Computed values

In the lab, ZnGeN2 (Pna21) shows a volume of 11.40 Å³/atom (diffraction). According to HSE, orthorhombic ZnGeN2 (Pna21) has a cell volume per atom of 11.4 Å^3/atom. At the r2SCAN+U level, BaMnCrO6 (P21/c) shows a calculated band-gap energy of 1.71 eV. At the r²SCAN level, a (10-12)-oriented Cu1 Hg2 Pd2 Pt1 surface (P3m1, trigonal) shows a surface energy γ of 1.00 J m⁻². According to r²SCAN, C1 Sn5 (R-3m, rhombohedral) has a cell volume per atom of 33.4 Å^3/atom.